Calculated properties

SevenNet-0 (machine-learned potential) run on MnP-type NiSi (Pnma) finished: volume = 12.2 Å³/atom [measured: volume 12.10 Å³/atom (diffraction)]
PBE run on 15R-ZnS finished: volume = 20.1 Å³/atom [measured: volume 19.85 Å³/atom (15-layer polytype, diffraction)]
PBEsol run on LuScPCl (R3m) finished: volume = 19.7 Å³/atom
MACE-MPA-0 (machine-learned potential) run on CdHgTe2 (P3m1) finished: volume = 36.9 Å³/atom
SevenNet-0 (machine-learned potential) run on Fe2CoNi (Cm) finished: volume = 11.0 Å³/atom
PBEsol run on SnSiO4 (I41md) finished: volume = 10.0 Å³/atom
PET-OMat-S (machine-learned potential) run on MnFe2Co (P3m1) finished: volume = 10.3 Å³/atom
LDA run on InTe (P-6m2) finished: volume = 34.0 Å³/atom [measured: InTe (Fm-3m): volume 29.22 Å³/atom (diffraction)]